Simulation summary

- KNaS in #129: r2SCAN heat of formation -1.06 eV atom⁻¹
- Cd2SeS in #156, SL with (m, n) = (1, 1): PBEsol volume 26.4 Å³/atom
- K2CsOI in #123: PBEsol+D4 volume 32.1 Å³/atom
- BaIrSnO6 in P312: MACE-MPA-0 (machine-learned potential) (remark: not the ground state) lowest optical phonon frequency at Γ (imaginary shown as negative) 74.81 cm^-1
- AuLuSi in #194, cell parameters taken from LaAuSi: r2SCAN near-Fermi-level density of states (DOS, window half-width ≈ 0.2 eV) 0.417 states/eV per atom, direction-averaged Drude plasma frequency 3.826 eV, in-plane Drude plasma frequency 4.154 eV, c-axis Drude plasma frequency 3.068 eV, direction-averaged ρλ 19.16 10⁻¹⁶ Ω m², ρλ perpendicular to the c-axis 17.83 10⁻¹⁶ Ω m²
- Co5AlTa2 in #21, under uniaxial strain of +2.4% in the [100] direction: PBEsol lowest optical phonon frequency at Γ (imaginary shown as negative) 84.45 cm^-1
- AlB2-type CrB2, ε_biax = +2.25% in the (11-20) plane: r2SCAN+SOC near-Fermi-level density of states (DOS, window half-width ≈ 0.2 eV) 0.376 states/eV per atom, largest atomic spin magnetic moment 2.262 Bohr magnetons, largest magnitude of the atomic orbital moment μL 0.011 Bohr magnetons [lab value: CrB2 (P6/mmm): ordered moment 0.5 μB (for Cr, in a cycloidal order, by neutron scattering, on a very thin sample)]
- In4PdNi in #123: r2SCAN+rVV10 heat of formation -0.32 eV atom⁻¹